Simulation summary

Cu2ZnSiS4 (space group Pc), -3% biaxial strain in the (001) plane; evGW0@PBEsol; calculated band gap 2.79 eV [expt.: unstrained Cu2ZnSiS4 (orthorhombic, wurtzite-derived, Pmn21): band gap 3.25 eV]
U$_3$Si$_2$B$_2$ (space group I4/mmm, tetragonal); MACE-MPA-0 (machine-learned potential); C$_{44}$ 41.94 GPa; Poisson's ratio from the Hill-averaged bulk and shear moduli 0.278; polycrystalline longitudinal elastic wave velocity v$_l$ 3.570 km s⁻¹; transverse elastic wave velocity in the polycrystal 1.980 km s⁻¹; Debye temperature (elastic) 257.2 K
Sr$_5$N$_2$Se$_2$ (space group C2/m, monoclinic), -1.5% biaxial strain in the (001) plane; r2SCAN; calculated smallest valence-to-conduction band gap at the same k-point 1.200 eV
AgAlPbO$_4$ (space group I$\bar{4}$, tetragonal); r2SCAN; formation energy from the elements -1.45 eV atom⁻¹
Hf2InGe (space group P4/mmm); MS1; electronic density of states near the Fermi level (within about 0.2 eV) 0.368 states/eV per atom; average band velocity magnitude at E$_F$ 5.855 10⁵ m/s
ICl$_3$ (iodine trichloride) (space group P$\bar{1}$, triclinic); HSE06+D3; average electron effective mass 0.71 mₑ
Gd$_2$Zr$_2$O$_7$ (gadolinium zirconate) (space group C2/m, monoclinic); M08-SO; maximum local spin moment 6.977 μ_B
CsScSe$_2$ (space group C2/c, monoclinic); SOGGA (remark: without LO-TO splitting); maximum zone-center phonon frequency (no LO-TO splitting) 368 1/cm
Ta7Mo (space group R-3m), +3.6% uniaxial strain along [1-100]; r2SCAN; cell volume per atom 17.9 Å^3/atom
SrOsF$_6$ (space group R$\bar{3}$, rhombohedral), on the lattice of BaOsF6; WC; net magnetic moment μ 0.25 μB per atom
Ta$_2$Co$_3$Cu (space group R$\bar{3}$m, rhombohedral); mBEEF; cell volume per atom 12.3 Å^3/atom
ordered SrHf$_{0.5}$Ti$_{0.5}$O$_3$ (space group P4/mmm, tetragonal), at 5 GPa; HSE06; cell volume per atom 12.5 Å^3/atom
K$_3$CeP$_2$S$_8$ (space group P2$_1$/c, monoclinic); PBEsol; calculated band gap 0.00 eV
Ge$_3$Cl$_2$Br$_4$ (space group P$\bar{3}$m1, trigonal), +3.6% biaxial strain in the (0001) plane; HSE06; calculated smallest valence-to-conduction band gap at the same k-point 3.140 eV
Ti$_3$NbFe (space group C2/m, monoclinic); MACE-MPA-0 (machine-learned potential); formation energy from the elements -0.11 eV atom⁻¹
CuFeBr$_2$I$_2$ (space group P1, triclinic), +2% biaxial strain in the (010) plane, other dimensions held; HSE06; average distance from each atom to its closest neighbor 2.454 Å; distance from bromine to the closest atom in its first coordination shell 2.364 Å; longest center-to-vertex distance in the Br coordination polyhedron 2.508 Å
CuMoO$_4$ (copper molybdate) (space group Cmcm, orthorhombic); optB88-vdW (remark: doubtful: it includes the strain energy of another functional's geometry); formation energy from the elements -1.63 eV atom⁻¹ [expt.: CuMoO4 (P-1): formation enthalpy -225 kcal/mol (298 K)]
AgGaS$_2$ (silver gallium sulfide) (space group P3m1, trigonal); HSE06; compression modulus 79 GPa [expt.: AgGaS2 (I-42d): bulk modulus 72.2 GPa (average of published measurements)]
TiAg (space group Imma); AM05 (remark: doubtful: it includes the strain energy of another functional's geometry); formation energy from the elements 0.15 eV atom⁻¹ [expt.: TiAg (P4/nmm): formation enthalpy -3.199 kJ/mol, or -0.01658 eV/atom (powder, direct synthesis calorimetry)]
Zn$_2$Sb$_2$O$_7$ (space group C2/m, monoclinic), -1.2% uniaxial strain along [001]; PBEsol; directionally averaged hole effective mass (harmonic mean) 2.578 mₑ; elastic strain energy 0.276 meV per atom; tension-positive uniaxial stress -0.384 GPa
Co$_3$Ni (space group P6$_3$/mmc, hexagonal), -0.8% uniaxial strain along [1-100]; MEAM (force field); elastic strain energy 0.607 meV per atom; tension-positive uniaxial stress -2.214 GPa
Fe$_2$CoPd (space group I4/mmm, tetragonal); PET-OMat-S (machine-learned potential); lowest optical-branch frequency at the BZ center (negative for an imaginary mode) 118.1 1/cm
Nb6Mo5Ni (space group Immm); LDA; electronic density of states near the Fermi level (within about 0.4 eV) 0.748 states/eV per atom
Nb$_2$MoO$_8$ (space group Cmm2, orthorhombic), +2% biaxial strain in the (001) plane; HSE06 (remark: doubtful: two programs disagree under PBEsol); elastic strain energy 16.61 meV per atom